Computed values

Calculations on AlPO₄ (aluminum phosphate) in No. 136 with r2SCAN meta-GGA yield an ε_elec from r2SCAN of 1.91. In the lab, AlPO4 (P3221) shows an electronic permittivity of 2.35 (along c, optical value quoted from Weber's handbook).

With r²SCAN+rVV10, we obtain for CsAlSn₄S₁₀ in No. 2 a calculated energy band gap of 1.84 eV.

With r²SCAN+rVV10, we obtain for Al₂VSe₄ in No. 164 a magnetic moment of 0.00 Bohr magnetons per atom.

Calculations on Mn₂CoB in No. 12 with r2SCAN meta-GGA yield a magnetic moment of 0.00 Bohr magnetons per atom.

With r2SCAN meta-GGA, we obtain for Fe₇AlN₂ in No. 225 a magnetic moment of 1.73 Bohr magnetons per atom.

With r2SCAN meta-GGA, we obtain for Nb₃Ag₅ in No. 65 an enthalpy of formation of 0.33 eV atom⁻¹.

Calculations on CaSnN2 in R-3m with r2SCAN meta-GGA yield a shear modulus G of 103 GPa and an elastic modulus of 255 GPa.

With HSE06 hybrid DFT, we obtain for TiGeNOF₉ in No. 19 a calculated Eg^dir of 5.35 eV.

Calculations on the (1 1 0) facet of Li₆SbN in No. 67 with r²SCAN+rVV10 yield a surface energy σ of 0.51 J/m2.

With r2SCAN meta-GGA, we obtain for LuCr₂Ga₄ in No. 139 a magnetic moment of 0.00 Bohr magnetons per atom.

Calculations on LiZr₂S₃ in No. 150 with r2SCAN meta-GGA yield a calculated energy band gap of 0.00 eV.

Calculations on Sr₃Y₂Si₃ in No. 166 with r2SCAN meta-GGA yield an enthalpy of formation of -0.42 eV atom⁻¹.

Calculations on ScTa₆Ge in No. 129 with r2SCAN meta-GGA yield a mass density of 13.64 g/cc, a formation energy ΔEcp relative to the most competing phases of 91 meV atom⁻¹, a cohesive energy per atom of 7.12 eV atom⁻¹ and a total DOS at the Fermi energy of 0.87 per eV per atom.

Calculations on Sc4B in Cmcm with r2SCAN meta-GGA yield a maximum atomic magnetic moment μ_max of 0.65 Bohr magnetons, a magnetic polarization J of 0.04 T, a magnitude of the spin polarisation P at the Fermi energy of 35 % and a lowest energy among non-FM spin configurations, referenced to FM of -14 meV per magnetic atom.

With r²SCAN+U, we obtain for SrLa2GeO6 in Pna21 (no spin) an enthalpy of formation of -3.14 eV atom⁻¹.

Calculations on ScInSe₃ in No. 22 with r²SCAN+rVV10 yield a mass density of 5.29 g/cc, a formation energy ΔEcp relative to the most competing phases of 53 meV atom⁻¹ and a cohesive energy per atom of 4.27 eV atom⁻¹.

With r2SCAN meta-GGA, we obtain for alpha-germanium monosulfide a magnetic moment of 0.00 Bohr magnetons per atom.

With r²SCAN+rVV10, we obtain for Sn₂PO₄ in No. 5 a magnetic moment of 0.00 Bohr magnetons per atom.

With r2SCAN meta-GGA, we obtain for Ti₄Co₆Rh₂In₃Ge in No. 166 a shear modulus G of 68 GPa and an elastic modulus of 178 GPa.

Calculations on SrHf₂CoP₄ in No. 11 with r2SCAN meta-GGA yield a maximum atomic magnetic moment μ_max of 1.04 Bohr magnetons, a magnetic polarization J of 0.00 T, a magnitude of the spin polarisation P at the Fermi energy of 0.00 % and a lowest energy among non-FM spin configurations, referenced to FM of -11 meV per magnetic atom.

With r2SCAN meta-GGA, we obtain for Hg2XeF6 in Cmce a magnetic moment of 0.00 Bohr magnetons per atom.

Calculations on SrV₃NSe₄ in No. 6 with r2SCAN meta-GGA yield a mass density of 5.05 g/cc, a formation energy ΔEcp relative to the most competing phases of 210 meV atom⁻¹, a cohesive energy per atom of 4.59 eV atom⁻¹ and a total DOS at the Fermi energy of 0.23 per eV per atom.

Calculations on La₂Mo₂O₉ (LAMOX) in No. 1 with HSE06 hybrid DFT yield a calculated energy band gap of 4.15 eV.

With r2SCAN meta-GGA, we obtain for YPaZr₂O₈ in No. 82 a mass density of 7.14 g/cc, a formation energy ΔEcp relative to the most competing phases of 38 meV atom⁻¹ and a cohesive energy per atom of 7.56 eV atom⁻¹.

With r2SCAN meta-GGA, we obtain for Co₂Zr₂TaN₅ in No. 11 a maximum atomic magnetic moment μ_max of 1.89 Bohr magnetons, a magnetic polarization J of 0.00 T and a magnitude of the spin polarisation P at the Fermi energy of 0.00 %.

Calculations on Bi2O3 in P3 with DD-r²SCANH with spin-orbit coupling yield a calculated energy band gap of 3.82 eV. As measured, Bi2O3 (cubic) has a band gap of 2.9 eV (300 K, approximate).

With r2SCAN meta-GGA, we obtain for VBN2 in P63mc a bulk modulus K of 329 GPa.

Calculations on Pb2SbF in R-3m with HSE06 with spin-orbit coupling yield a decrease in the HSE06 bandgap on including SOC of 0.00 eV and a HSE06 band gap without SOC of 0.00 eV.

Calculations on the (101̄0) facet of LiCdBi in No. 186 with r²SCAN+D4 yield a surface energy σ of 0.36 J/m2.

With r²SCAN+U, we obtain for FeVO₃ in No. 155 an enthalpy of formation of -2.09 eV atom⁻¹.

Calculations on SrFe₂O₄ in No. 4 with r²SCAN+U yield an enthalpy of formation of -2.15 eV atom⁻¹.

Calculations on the (112) surface of SmCo2Be2 in I4/mmm with r2SCAN meta-GGA yield an electron work function of 3.69 eV.